First-principles data

| compound | space group | system | method | remark | top zone-centre optical mode [1/cm] | experimental value |
|---|---|---|---|---|---|---|
| LaCu2Ga3 | P6/mmm | -1.6% biaxial strain in the (10-10) plane | GGA-PBEsol | without LO-TO splitting | 255 | - |
| Be3CdZn2Se6 | P3m1, No. 156 | - | r²SCAN | without LO-TO splitting | 550 | - |
| LiAgGa2Se4 | I-42m, No. 121 | fixed LiAgGa2S4 cell | r²SCAN | without LO-TO splitting | 520 | - |
| SnGeSi | P3m1, No. 156 | - | r²SCAN | without LO-TO splitting | 455 | - |
| NbZnI4 | C2/m, No. 12 | fixed NbCdI4 cell | r²SCAN+D3(BJ) | without LO-TO splitting | 207 | - |
| Ru2NiAl3 | P-3m1 | - | GGA-PBEsol | without LO-TO splitting | 361 | - |
| Sr2PbO4-type Cd2SnO4 | - | strained +3.6% in shear between [001] and [010] | PBEsol+D3 | without LO-TO splitting | 588 | - |
| Ti3Cu4 | I4/mmm | +2% biaxial strain in the (001) plane, other dimensions held | GGA-PBEsol | without LO-TO splitting | 305 | - |
| AlBNSb | Pmm2 | - | HSE06 | without LO-TO splitting | 855 | - |
| Ti3Zn2Ge | P4/mmm, No. 123 | - | PET-OMat-S (machine-learned potential) | without LO-TO splitting | 255 | - |
| ordered In0.4Ga0.6N | Imm2, No. 44 | - | GGA-PBEsol | without LO-TO splitting | 660 | - |
| BaLaNO | R3m, No. 160 | (10-10) biaxial strain, ε = +0.5% | r²SCAN | without LO-TO splitting | 451 | - |
| Rb3AuC4N4 | R3c, No. 161 | - | PET-OMat-S (machine-learned potential) | without LO-TO splitting | 2116 | - |
| TaWRe2P4 | Fmm2, No. 42 | - | PET-OMat-S (machine-learned potential) | without LO-TO splitting | 431 | - |
| Sc5YN6 | P2/m, No. 10 | - | r²SCAN | without LO-TO splitting | 662 | - |
| wurtzite MnO | - | - | HISS | not the ground state; without LO-TO splitting | 488 | MnO (rhombohedrally distorted rock salt, type-II antiferromagnetic, Fm-3m): highest zone-centre phonon 293.6 cm⁻¹ (single crystal, 4.3 K, inelastic neutron scattering) |
| ordered In0.2Ga0.4Al0.4As | I-4m2, No. 119 | - | GFN1-xTB (tight binding) | without LO-TO splitting | 340 | - |
| α-CO | P213 | at 1 GPa | rVV10 | without LO-TO splitting | 2108 | CO (P213) at ambient pressure: highest zone-centre phonon 2139 cm⁻¹ (Raman scattering) |
| LaRhSi | P4/nmm, No. 129 | - | GGA-PBEsol | without LO-TO splitting | 329 | - |
| Si2Ge3C | Imm2, No. 44 | - | r²SCAN | without LO-TO splitting | 651 | - |
| Heusler TiFe2Ge | - | fixed TiFe2Si cell | r²SCAN | without LO-TO splitting | 331 | - |
| Ba3Sc2Cu2O5S2 | I4/mmm | - | r²SCAN+D3(BJ)-ATM | without LO-TO splitting | 721 | - |
| ordered Sn0.1Ge0.3Si0.6 | Imm2, No. 44 | +3% (100) biaxial strain, out-of-plane dimension fixed | GGA-PBEsol | without LO-TO splitting | 440 | - |
| 2H-SnS2 | P-3m1, No. 164 | at a pressure of 1.5 GPa | r²SCAN+D3(BJ) | without LO-TO splitting | 349 | SnS2 (P-3m1) at ambient pressure: highest zone-centre phonon 339 cm⁻¹ (single crystal, room-temperature far-infrared reflectivity) |
| RbSrSbCl6 | P312, No. 149 | - | r²SCAN | without LO-TO splitting | 242 | - |
| InSbS3 | C2/m, No. 12 | +1% (100) biaxial strain, out-of-plane dimension fixed | r²SCAN+D3(BJ) | without LO-TO splitting | 316 | - |
| Sc5C | R-3m | - | GGA-PBEsol | without LO-TO splitting | 496 | - |
| BaSrAgBi | F-43m, No. 216 | - | PET-OMat-S (machine-learned potential) | without LO-TO splitting | 93 | - |
| CuZn2GaTe4 | I-42m | -1.6% biaxial strain in the (100) plane | Hartree-Fock | without LO-TO splitting | 210 | - |
| RbLiZnS2 | C2/c, No. 15 | (100) biaxial strain, ε = +4.5% | GGA-PBEsol | without LO-TO splitting | 365 | - |
| Hg3Se2Te | P3m1, No. 156 | - | optPBE-vdW | without LO-TO splitting | 156 | - |
| c-BAs | - | -1.5% uniaxial strain parallel to [001] | PBEsol+D3 | without LO-TO splitting | 708 | unstrained BAs (zinc blende, F-43m): highest zone-centre phonon 697.7 cm⁻¹ (single crystal, Raman spectroscopy) |